DFT results

In2PdSc in C2/m, #12 | HSE12 | density of electronic states g(E) within roughly 0.2 eV on either side of the Fermi level 0.471 states/eV per atom
(100) Al2GaCu5 surface in I4/mmm, #139, 8.4 Å film | r2SCAN | average nearest-neighbor distance 2.491 Å | slab thickness between the outermost nuclei 6.494 Å | shortest interatomic distance d_min 2.455 Å
Pt3Ni2Sc in Cmmm, #65 | SCAN (remark: doubtful: it includes the strain energy of another functional's geometry) | E_form -0.6 eV atom⁻¹
Sn3In5Au4 in Cm, #8 | r2SCAN | a-axis lattice constant 8.095 Å | unit cell dimension b 4.683 Å | cell length c 15.58 Å
CuGeO3 in C2/m, sheet, 2 layers | EV93 (remark: not the ground state) | EA 5.3 eV
(110) AuYCaGe surface in F-43m, #216, 5.0 Å film | HSE06 | EA 2.7 eV
(001) NiPd2RuGe2 surface in P42/nmc, #137, 6.4 Å film | PBEsol (remark: doubtful) | density of electronic states g(E) within roughly 0.2 eV on either side of the Fermi level 1.255 states/eV per atom
Pt2MoSi2Ge in Pmc21, #26 | PBEsol | softest optical mode frequency at q = 0 (negative if unstable) 61.42 1/cm
In3GaO6 in R-3, Sn substituting for Ga (site 1 of 2), 1 in 4 | PBEsol | calculated widest band gap in the vicinity of the Fermi level 1.109 eV | calculated gap between the highest occupied and lowest unoccupied levels 0.000 eV
CdNa2GeO4 in I-4, #82, neutral germanium on the sodium site (site 1 of 2), 40-atom cell, from the pure elements | r2SCAN | E_form 4.1 eV
SnZn4GeO8 in C2/m, #12, neutral germanium on the zinc site (4-fold site), 28-atom cell | HSE06 | calculated widest band gap in the vicinity of the Fermi level 0.917 eV | calculated gap between the highest occupied and lowest unoccupied levels 0.872 eV
FeLaGe2 in P21/m, #11 | PBEsol+DMFT | maximum dynamically screened moment of a d shell in the paramagnetic state 0.408 Bohr magnetons | maximum equal-time d-shell moment 1.814 Bohr magnetons | m*/m_band 1.396
La6CN2O3 in C2/m, neutral La vacancy (next to 2 C, 1 N and 3 O), 36-atom cell | r2SCAN | density of electronic states g(E) within roughly 0.4 eV on either side of the Fermi level 0.205 states/eV per atom
indium niobate (InNbO4) in Pnc2, #30, neutral niobium self-interstitial, 24-atom cell | HSE06 | calculated widest band gap in the vicinity of the Fermi level 2.055 eV | calculated gap between the highest occupied and lowest unoccupied levels 0.889 eV | total magnetic moment per cell 1 Bohr magnetons | largest on-site spin moment 0.299 Bohr magnetons
Au3Nb13 in Pmmm, #47, neutral carbon at an interstitial site, 32-atom cell | r2SCAN (remark: doubtful) | density of electronic states g(E) within roughly 0.4 eV on either side of the Fermi level 0.926 states/eV per atom
CaLaCuTe3 in P21/m, (001) surface, 9.6 Å film | r2SCAN+rVV10 | EA 3.7 eV
(111) Ru6Nb2B surface in Fm-3m, #225, 13.6 Å film | r2SCAN+D3(BJ)-ATM | surface energy σ 3.1 J m-2
beta-iron disilicide, beryllium substituting for silicon (site 1 of 2), 6.25% Be | r2SCAN | a-axis lattice constant 9.746 Å | unit cell dimension b 7.707 Å | cell length c 7.766 Å | average distance from the impurity site to the 9 nearest atoms 2.397 Å | ΔV_atom/V_atom -0.509 %
Na2RbH3 in Immm, #71, neutral hydrogen self-interstitial, 30-atom cell | PBEsol | total magnetic moment per cell 1 Bohr magnetons | largest on-site spin moment 0.031 Bohr magnetons
(001) CoLa3 surface in Pnma, #62, 6.5 Å film | HSE06 | electron work function 2.5 eV
MgInVCl6 in P312 | PET-OMat-S (machine-learned potential) (remark: without LO-TO splitting) | highest optical phonon frequency at Γ 316 1/cm
Fe2IrRh6 in C2/m, (001) surface, 12.9 Å film | r2SCAN+rVV10 (remark: doubtful: it includes the strain energy of another functional's geometry) | surface energy σ 2.6 J m-2
Al2GaP3 in Cc, #9 | HSE06 | Debye characteristic temperature from elastic data 515.0 K
(10-10) AlPdTi surface in P63/mmc, #194, 11.5 Å film | HSE06 | calculated VBM–CBM gap 0.0 eV
AcNaPo2 in R-3m, #166 | PET-MAD-S 1.6 (machine-learned potential) | E_form -1.4 eV atom⁻¹
inverse Heusler Mn2CoGa in F-43m, (110) surface, 8.0 Å film | N12 (remark: doubtful) | calculated VBM–CBM gap 0.0 eV [observed: bulk Mn2CoGa (F-43m): band gap 0 eV (metallic, no gap)]
Ni3Mo4 in Cmmm, #65, lead substituting for molybdenum (15-fold site), 1 in 16 | HSE06 | density of electronic states g(E) within roughly 0.4 eV on either side of the Fermi level 0.739 states/eV per atom
InTlK4Cl6 in C2/m, #12 | MS0 | E_form -1.7 eV atom⁻¹
magnesium acetylide (MgC2) in P42/mnm, #136, copper substituting for magnesium, 1 in 16 | BLYP | total magnetic moment per cell 1 Bohr magnetons | largest on-site spin moment 0.458 Bohr magnetons
(110) Ta3HfSi2 surface in Fmm2, #42, 4.4 Å film | r2SCAN+SOC (remark: doubtful: it includes the strain energy of another functional's geometry) | surface energy σ 2.4 J m-2
ScCoCuIn in F-43m, (110) surface, 4.4 Å film | PBEsol | net spin moment 0.0 μ_B/atom
SrFeOsO6 in P312 | PBEsol (remark: doubtful) | volume 13 Å³ per atom